{"compound": "Mg3ZnSeTe3", "space_group": "Cm", "system": "+0.75% biaxial strain in the (100) plane", "method": "GGA-PBEsol", "remark": "without LO-TO splitting", "highest Γ-point phonon frequency [cm⁻¹]": 286}
{"compound": "rock-salt zirconium carbide", "space_group": "Fm-3m, No. 225", "system": "uniaxially strained by -1% along [111]", "method": "CHGNet 0.3.0 (machine-learned potential)", "remark": "without LO-TO splitting", "highest Γ-point phonon frequency [cm⁻¹]": 324, "experimental value": "unstrained ZrC (Fm-3m): zone-centre TO phonon 13 THz (zone-centre optical mode, TO and LO not distinguished)"}
{"compound": "CsGeSbI6", "space_group": "P312, No. 149", "method": "r²SCAN", "remark": "without LO-TO splitting", "highest Γ-point phonon frequency [cm⁻¹]": 161}
{"compound": "Ti6PdCd", "space_group": "Pm-3", "method": "HSE06", "remark": "without LO-TO splitting", "highest Γ-point phonon frequency [cm⁻¹]": 303}
{"compound": "ordered Mg0.6Hg0.4Te", "space_group": "R3m, No. 160", "system": "P = 4 GPa", "method": "PET-MAD-S 1.6 (machine-learned potential)", "remark": "without LO-TO splitting", "highest Γ-point phonon frequency [cm⁻¹]": 311}
{"compound": "Cd2OTe", "space_group": "I-42d", "system": "+3% biaxial strain in the (001) plane, other dimensions held", "method": "GGA-PBEsol", "remark": "without LO-TO splitting", "highest Γ-point phonon frequency [cm⁻¹]": 360}
{"compound": "RbCl2F", "space_group": "P4/mmm, No. 123", "system": "uniaxial [100] strain of +1%, laterally clamped", "method": "r²SCAN", "remark": "without LO-TO splitting", "highest Γ-point phonon frequency [cm⁻¹]": 445}
{"compound": "rutile germanium dioxide", "space_group": "P4_2/mnm, No. 136", "system": "+6.75% shear deformation between [001] and [110]", "method": "HSE06", "remark": "without LO-TO splitting", "highest Γ-point phonon frequency [cm⁻¹]": 872, "experimental value": "unstrained GeO2 (rutile-type, P42/mnm): highest zone-centre phonon 873 cm⁻¹ (300 K, micro-Raman spectroscopy)"}
{"compound": "Mo2CSi", "space_group": "Imm2, No. 44", "method": "GGA-PBEsol", "remark": "without LO-TO splitting", "highest Γ-point phonon frequency [cm⁻¹]": 545}
{"compound": "Hg7Se6Te", "space_group": "R3m, No. 160", "system": "keeping the Cd7Se6Te lattice", "method": "MACE-MPA-0 (machine-learned potential)", "remark": "without LO-TO splitting", "highest Γ-point phonon frequency [cm⁻¹]": 161}
{"compound": "LaAgOSe", "space_group": "P4/nmm, No. 129", "system": "uniaxially strained by -2% along [001]", "method": "MACE-MPA-0 (machine-learned potential)", "remark": "without LO-TO splitting", "highest Γ-point phonon frequency [cm⁻¹]": 419}
{"compound": "GeSi10C", "space_group": "P3m1", "system": "+1.5% biaxial strain in the (11-20) plane", "method": "r²SCAN", "remark": "without LO-TO splitting", "highest Γ-point phonon frequency [cm⁻¹]": 719}
{"compound": "Co4Si", "space_group": "I4/m, No. 87", "system": "uniaxially strained by -1% along [001]", "method": "GGA-PBEsol", "remark": "without LO-TO splitting", "highest Γ-point phonon frequency [cm⁻¹]": 333}
{"compound": "RbAgTiF6", "space_group": "P312, No. 149", "system": "keeping the KAgTiF6 lattice", "method": "r²SCAN", "remark": "without LO-TO splitting", "highest Γ-point phonon frequency [cm⁻¹]": 603}
{"compound": "MgC2", "space_group": "P42/mnm", "method": "vdW-DF-cx", "remark": "without LO-TO splitting", "highest Γ-point phonon frequency [cm⁻¹]": 1912}
{"compound": "CdZn3S3Te", "space_group": "P3m1, No. 156", "system": "P = 2 GPa", "method": "MACE-MPA-0 (machine-learned potential)", "remark": "without LO-TO splitting", "highest Γ-point phonon frequency [cm⁻¹]": 316}
{"compound": "CsNa2LaCl6", "space_group": "R3, No. 146", "method": "PET-OMAD-S (machine-learned potential)", "remark": "without LO-TO splitting", "highest Γ-point phonon frequency [cm⁻¹]": 228}
{"compound": "ordered TiSi0.5Ge0.5", "space_group": "Amm2, No. 38", "method": "PET-OMAD-S (machine-learned potential)", "remark": "without LO-TO splitting", "highest Γ-point phonon frequency [cm⁻¹]": 393}
{"compound": "Ga2Al3PBi4", "space_group": "R3m, No. 160", "system": "keeping the Ga2Al3PSb4 lattice", "method": "GGA-PBEsol", "remark": "without LO-TO splitting", "highest Γ-point phonon frequency [cm⁻¹]": 431}
{"compound": "Cd3In2GaP3Se3", "space_group": "Cm, No. 8", "system": "P = 3 GPa", "method": "MACE-MPA-0+D3(BJ) (machine-learned potential)", "remark": "without LO-TO splitting", "highest Γ-point phonon frequency [cm⁻¹]": 360}
{"compound": "Ta4FeCo", "space_group": "I422, No. 97", "method": "EAM (force field)", "remark": "without LO-TO splitting", "highest Γ-point phonon frequency [cm⁻¹]": 303}
{"compound": "NiAs-type SnCu", "system": "-1.2% biaxial strain parallel to (10-10)", "method": "HSE03", "remark": "without LO-TO splitting", "highest Γ-point phonon frequency [cm⁻¹]": 237}
{"compound": "InCuHgSiS4", "space_group": "I-4", "method": "PET-MAD-S 1.6 (machine-learned potential)", "remark": "without LO-TO splitting", "highest Γ-point phonon frequency [cm⁻¹]": 508}
{"compound": "hexagonal GST-147", "system": "uniaxially strained by +2.4% along [1-100]", "method": "LDA", "remark": "without LO-TO splitting", "highest Γ-point phonon frequency [cm⁻¹]": 168}